DFT results

TmNi2Al3 (P6/mmm); GGA-PBE; shear modulus: 70.5 GPa; Young's modulus E: 176 GPa
orthorhombic LiCl·6H2O (Fmm2); r²SCAN+D3; mass density: 1.64 g cm⁻³; energy relative to competing phases: 26 meV/atom
orthorhombic Li5Ti3O8 (F222); r²SCAN; mass density: 3.59 g cm⁻³; energy relative to competing phases: 3 meV/atom; cohesive energy (E_coh): 5.66 eV per atom
orthorhombic Na2WO4 (Fddd); r²SCAN; mean atomic volume: 15.1 Å^3/atom; vs observed: Na2WO4 (Fd-3m): volume 13.59 Å³/atom (298 K, diffraction)
SrTiTeO6 (P312); HSE; calculated band gap: 4.39 eV
KFeF3 (I4/mcm); r²SCAN+U; highest magnetic moment on any atom: 3.42 Bohr magnetons; magnetization: 0.00 T; lowest energy among non-FM spin configurations, referenced to FM: -37 meV per magnetic atom; vs observed: KFeF3 (perovskite, Pm-3m): ordered moment 4.4 μB (for Fe, neutron diffraction)
cubic Cu2Te (Fm-3m); r²SCAN; formation enthalpy: 0.09 eV per atom; vs observed: Cu2Te (hexagonal, P6/mmm): formation enthalpy -41.8 kJ/mol (298 K)
orthorhombic K4EuMgTe4 (I222); GGA-PBE; mean atomic volume: 42.6 Å^3/atom
FeBe5 (F-43m), double counting: fixed, kelvin: 600; PBEsol+DMFT at 600 K with a fixed double counting; spectral weight on magnetic ions normalised to the total at the poorer edge of the DMFT energy gap, assigned 0 if there is no gap or a broad band sets it: 0.0 %
cubic double perovskite Sr2MgTeO6 (Fm-3m); r²SCAN; magnetization M: 0.00 μB per atom
trigonal PtO2 (P-3m1), spin-restricted; GGA-PBE; mean atomic volume: 14.7 Å^3/atom
orthorhombic Hg2SiO4 (Fddd); HSE; calculated band gap: 3.23 eV
rhombohedral Mg2SbH (R-3m); r²SCAN; magnetization M: 0.00 μB per atom
orthorhombic AgInS2; HSE; calculated band gap: 1.61 eV; vs observed: band gap 2.01 eV (10 K, photoluminescence)
tetragonal La2GaGe2 (P4/mbm); r²SCAN; mean atomic volume: 25.5 Å^3/atom
tetragonal ZrCd2Tl (P4/mmm); r²SCAN; mean atomic volume: 21.7 Å^3/atom
trigonal Tm3Ag7In2 (P-3m1); GGA-PBE; formation enthalpy: -0.31 eV per atom
monoclinic PdIF (Pc); r²SCAN+rVV10; mean atomic volume: 20.5 Å^3/atom
rhombohedral CsGeF3 (R3m), compare: mixture; GGA-PBE; equilibrium volume V_0 (GGA-PBE): 22.85 Å^3/atom; PBE formation energy: -2.458 eV per atom
hexagonal ZrOS (P63mc); GGA-PBE; calculated band gap: 1.87 eV
hexagonal NiTi4N3 (P63/mmc); GGA-PBE; shear modulus: 93 GPa; Young's modulus E: 245 GPa
β-SnF2 (P212121); vdW-DF-cx; mass density: 5.01 g cm⁻³; vs observed: SnF2 (monoclinic, C2/c): density 4.87 g/cm³ (293 K)
orthorhombic Rb2NaGaBi2 (Ibam); r²SCAN+rVV10; formation enthalpy: -0.47 eV per atom
AlBO3 (C2/c); GGA-PBEsol; mass density: 3.79 g cm⁻³
CuZnI3 (C2221); r²SCAN+rVV10; magnetization M: 0.00 μB per atom
K2BaSn4 (I4/mcm); GGA-PBE; mass density: 4.06 g cm⁻³; energy relative to competing phases: 51 meV/atom; cohesive energy (E_coh): 2.71 eV per atom; DOS(E_F): 0.23 per eV per atom
scheelite-type CaMoO4 (I41/a); HSE; formation enthalpy: -2.55 eV per atom; vs observed: formation enthalpy -1541.4 kJ/mol (single crystal, 298 K)
wolframite InTaO4 (P2/c); r²SCAN, Reuss's bound at 300 K; B_R (300 K, r2SCAN): 185.4 GPa; vs observed: bulk modulus 179 GPa (wolframite)
orthorhombic KSc2F7 (Cmmm); GGA-PBE; magnetization M: 0.00 μB per atom
cubic CsTlGe2Br6 (Fm-3m); HSEsol; magnetization M: 0.00 μB per atom
MgSeO4 (Cmcm); DD-r²SCANH with spin-orbit coupling; E_g^dir − E_g (DD-r2SCANH): 0.08 eV
tetragonal BaICl (P4/nmm); G0W0 with spin-orbit coupling; calculated band gap: 5.61 eV